According to optB86b-vdW, rhombohedral Nb2WAl3 (R-3m) has a calculated VBM–CBM gap of 0.00 eV. According to DD-RSH-CAM, TlYS2 (R3m) has a calculated VBM–CBM gap of 2.24 eV. At the MVS level, rhombohedral BaIr2Ru (R3m) (cell parameters taken from BaIr2Ni) shows a calculated VBM–CBM gap of 0.00 eV. At the HSE12 level, tetragonal NaZn2GaO4 (I-42m) (biaxially strained by +1% in the (110) plane) shows a calculated VBM–CBM gap of 3.82 eV. According to DFT (LDA), tetragonal MgGa2SiN4 (I-42m) (at p = 3 GPa) has a calculated VBM–CBM gap of 3.04 eV. At the DFT-PBEsol level, Hg2Ge2N3As (C2) shows a calculated VBM–CBM gap of 0.00 eV. At the DFT-HSE06 level, Pt2RhAl (P4/mmm) shows a calculated VBM–CBM gap of 0.00 eV. At the DFT-r2SCAN level, KGaC (P63/mmc) shows a calculated VBM–CBM gap of 0.33 eV. At the HSE03 level, IrCu3 (I4/mmm) shows a calculated VBM–CBM gap of 0.00 eV. At the DFT-PBEsol level, Y2PdAg (P4/mmm) (+1% biaxial strain in the (110) plane) shows a calculated VBM–CBM gap of 0.00 eV. According to LDA (VWN), cubic Rb2PdH6 (Fm-3m) (at p = 3 GPa) has a calculated VBM–CBM gap of 3.09 eV. According to DFT-PBEsol, tetragonal PbHg2MgTe4 (I-4) (cell parameters taken from CdHg2MgTe4) has a calculated VBM–CBM gap of 0.70 eV. According to DFT (LDA), tetragonal GaAl5P6 (P-4m2) (at p = 4 GPa) has a calculated VBM–CBM gap of 1.33 eV. According to DFT (LDA), cubic Zr6CuGa (Pm-3) has a calculated VBM–CBM gap of 0.00 eV. At the HISS level, orthorhombic zinc silicon diphosphide (Pna21) shows a calculated VBM–CBM gap of 2.53 eV. In the lab, ZnSiP2 (chalcopyrite, I-42d) shows a band gap of 2.1 eV (earlier experiments on single crystals). At the vdW-DF3-opt1 level, monoclinic PtAlF6 (C2/m) (cell parameters taken from PtInF6) shows a calculated VBM–CBM gap of 0.00 eV.